According to r²SCAN+U, Ba3Ti3O8 [P-1] has a net magnetization of 0.00 μ_B/atom.

According to r²SCAN+rVV10, CuZnTe2 [I-42d] has a net magnetization of 0.00 μ_B/atom.

According to derived from diffusion Monte Carlo on cohesion (with LDA's fixed nodes) and from the RPA on formation and cohesion (on r²SCAN's orbitals), monoclinic LiSrB3S6 [#9] has a RPA underbinding in the cohesive energy of 0.28 eV per atom.

At the DFT (r2SCAN) level, orthorhombic Sc2TeSe2 [#70] shows a cell volume per atom of 26.4 Å³ per atom.

According to DFT (r2SCAN), TiO [Fm-3m] has a ΔE_f of -2.51 eV per atom. Experimentally, TiO (Fm-3m) has a formation enthalpy of -519.7 kJ/mol (cubic, 298 K).

At the r²SCAN+U level, Ba3VO5 [I4/mcm] (remark: the magnetic order is undecided) shows a maximum magnetic moment on an individual atom of 0.71 Bohr magnetons, a volume magnetization μ_0M of 0.00 T and an energy by which FM order is favored over the best competing order of 0.0 meV per magnetic atom.

According to r²SCAN+D4, rhombohedral Ge3Te4 [#166] has an E_exf per unit area of 18.8 meV/Å^2 and an exfoliation energy E_exf (dispersion term omitted) of 7.3 meV/Å^2.

At the hybrid DFT (HSE06) level, Sr3MgSb2O9 [P-3m1] shows a calculated direct band gap of 3.21 eV.

According to DFT (r2SCAN), the (10-14) facet of hexagonal BaGdPd2P2 [#194] has a surface formation energy of 0.91 J m⁻².

At the DFT (r2SCAN) level, Sc2Zr [C2/m] shows a cell volume per atom of 24.3 Å³ per atom.

At the r²SCAN+U level, monoclinic NaV4O8 [#8] shows a ΔE_f of -2.44 eV per atom.

At the DFT (r2SCAN) level, tetragonal Fe4CoSi [#123] shows a net magnetization of 0.00 μ_B/atom.

At the the RPA on the volume (on r²SCAN's orbitals) level, Föppl-structure lithium peroxide shows a RPA equilibrium volume of 8.03 Å³ per atom. In experiments on Li2O2 (P63/mmc), the volume is 8.47 Å³/atom (diffraction).

According to hybrid DFT (HSE06), Na3BrCl2 [P-3m1] has a calculated E_gap of 5.53 eV.

According to DFT (r2SCAN), the (0 0 1) facet of monoclinic Sc3PtGe3 [#12] has a surface formation energy of 1.30 J m⁻².

At the hybrid DFT (HSE06) level, spinel tin nitride shows an elastic modulus E at the HSE06 level of 282 GPa, a G of 111.6 GPa, a K_HSE06 of 197 GPa and an isotropic aggregate Poisson's ratio of 0.262. In experiments on it, the shear modulus is 64 GPa (γ, spinel, nanoindentation) and the bulk modulus is 149 GPa (γ, spinel, equation of state).